Calculated properties

| Crystal | Symmetry | System | Functional | Remark | Result | experiment |
|---|---|---|---|---|---|---|
| Sc2RhPd | P4/mmm | - | r2SCAN+rVV10 | - | V/N 17 Å^3/atom | - |
| ScZrGe4 | F-43m | - | hybrid DFT (HSE06) | doubtful: the cell is unstable against strain in DFT | C11 13.71 GPa; C12 118.9 GPa; C44 -16.30 GPa | - |
| fcc Pd | - | - | DFT-LDA | - | D(E) averaged from about 0.2 eV below to about 0.2 eV above EF 2.144 states/eV per atom; average electron speed at the Fermi level 3.009 10⁵ m/s; polarization-averaged intraband plasma energy 7.636 eV; ρ × λ (directional average) 3.990 10⁻¹⁶ Ω m² | plasma energy 6.5 eV (crystalline, Drude fit) |
| In3AuBi4 | I-42m | - | hybrid DFT (HSE06) | - | computed band gap 0.0 eV | - |
| ordered Pd5Zn0.5Cd0.5 | C2/m | - | r2SCAN+SOC | - | D(E) averaged from about 0.4 eV below to about 0.4 eV above EF 1.092 states/eV per atom | - |
| CrB4 | Immm | - | DFT (r2SCAN) | - | longest B bond length in the first coordination shell 1.855 Å | - |
| MnCo2AuN | P4/mmm | on the lattice of MnCo2CuN | hybrid DFT (HSE06) | - | lowest optical phonon frequency at Γ (imaginary shown as negative) 150.7 cm^-1 | - |
| ScHfIrRh | F-43m | - | mBEEF | - | V/N 17 Å^3/atom | - |
| BaLaO | P4/nmm | - | hybrid DFT (HSE06) | - | heat of formation -1.9 eV/atom | - |
| Si | C2/m | - | PET-OMat-S (machine-learned potential) | - | Tr(κL)/3 at 300 K 57.64 W m⁻¹ K⁻¹; mean κ_lat of the monoisotopic crystal at T = 300 K 59.72 W m⁻¹ K⁻¹ | Si (Fd-3m): thermal conductivity 157 W/(m K) (intrinsic, pure) |
| SnSTe | I212121 | ε_[100] = -1%, uniaxial | DFT (r2SCAN) | - | elastic strain energy 0.194 meV atom⁻¹; uniaxial tensile stress (negative in compression) -0.175 GPa | - |
| VGe | P213 | - | PET-OMAD-S (machine-learned potential) | - | V/N 14 Å^3/atom | - |
| NiAs-type MgTe | - | -3% biaxial strain parallel to (11-20) | HISS+SOC | - | computed lowest direct bandgap 2.922 eV | unstrained MgTe (F-43m): band gap 3.6 eV |
| BaAuGaSn2 | I4mm | - | PET-OMat-S (machine-learned potential) | without LO-TO splitting | highest Γ-point phonon frequency 170 cm^-1 | - |
| RbAu2PSe4 | I222 | - | DFT (PBEsol) | without LO-TO splitting | highest Γ-point phonon frequency 409 cm^-1 | - |
| Y2Sc2AlN5 | R3m | - | hybrid DFT (HSE06) | - | V/N 12 Å^3/atom | - |